Within DFT-PBEsol, orthorhombic PtCaO$_{3}$ [Cmcm] is found to have a mean atomic volume of 11 Å3/atom. Measurements on it find a volume of 11.40 Å³/atom (diffraction).
Within optB86b-vdW, hexagonal Ag$_{4}$PdSr [P$\bar{6}$m2] is found to have a mean atomic volume of 21 Å3/atom.